PBEsol predicts that pyrite copper disulphide has a volume per atom of 15.5 A^3/atom. In experiments on it, the volume is 16.17 Å³/atom (diffraction).
r2SCAN predicts that tetragonal Nb₄ReN₂ in I4/mmm has a crystallographic density Dx of 10.39 g/cm³, a cohesive energy Ec of 6.94 eV atom⁻¹ and a N(EF) of 0.50 per eV per atom.
HSE06 gives monoclinic ScAsS₃ in P2₁/m a calculated minimum direct energy gap of 1.90 eV.
r2SCAN+rVV10 gives monoclinic Si₂TeSe₃ (100) in C2 a γ_surf of 0.44 J/m^2.